DFT results

Compound & Space group & System & Method & Remark & Result & experimental value \\
\hline
NaScZn4As4 & P2/m & - & LDA & - & atomic volume 18.5 Å³/atom & - \\
ordered Hf0.75Zr0.25S1.25Se0.75 & Pm & +1.5% strain applied along the [100] axis & PET-OMAD-S+D3(BJ) (machine-learned potential) & - & atomic volume 21.3 Å³/atom & - \\
ordered W0.5Mo0.5O3 & Pmma & - & PBE & - & cell parameter a 7.539 Å; length of lattice vector b 7.538 Å; cell parameter along the c axis 4.068 Å; volumetric mass density 5.399 g/cm^3; mean distance to the closest neighbouring atom 1.822 Å; minimum first-shell distance around W 1.760 Å & - \\
Bi5SbTe6 & P3m1 & - & GFN1-xTB (tight binding) & - & softest optical mode frequency at q = 0 (negative if unstable) 15.45 1/cm & - \\
pre-perovskite PbTiO3 & I4/m & - & SevenNet-0 (machine-learned potential) & - & atomic volume 15.4 Å³/atom & volume = 14.65 Å³/atom (293 K, diffraction) \\
YHg & Pm-3m & (001) in-plane biaxial strain of +1% & PET-OMat-S (machine-learned potential) & - & atomic volume 26.1 Å³/atom & unstrained YHg (Pm-3m): volume = 24.96 Å³/atom (diffraction) \\
ordered Sc0.25Ga0.25Al0.5N & Cm & (010) in-plane biaxial strain of +2.4% & PBE & - & atomic volume 12.3 Å³/atom & - \\
TiCr2NbO8 & Cmmm & using the TiRu2NbO8 cell parameters & r2SCAN & - & magnetic moment 0.42 Bohr magnetons per atom & - \\
PbZnSe2 & P-6m2 & - & PBEsol & doubtful: the gap is so narrow that the bands may be inverted & hole effective mass (harmonic mean over directions) 0.988 m₀ & - \\
BaSrHf2O6 & P4/mmm & - & PET-OMat-S (machine-learned potential) & - & atomic volume 14.5 Å³/atom & - \\
zinc aluminate spinel & - & - & PBEsol & - & volumetric mass density 4.587 g/cm^3; mean distance to the closest neighbouring atom 1.922 Å; cell parameter a 8.098 Å; average nearest-neighbor distance at the 4-coordinate Zn site 1.950 Å & density = 4.58 g/cm³ (spinel), a = 8.088 Å (spinel, 298 K) \\
WC-type tantalum nitride & - & - & PBE & - & softest optical mode frequency at q = 0 (negative if unstable) 509.5 1/cm & - \\